compound & space group & theory & remark & cell volume per atom [Å3/atom] & measured \\
\hline
MoCo3 & P-6m2 & r2SCAN & doubtful & 12 & MoCo3 (P63/mmc): volume 11.69 Å³/atom (diffraction) \\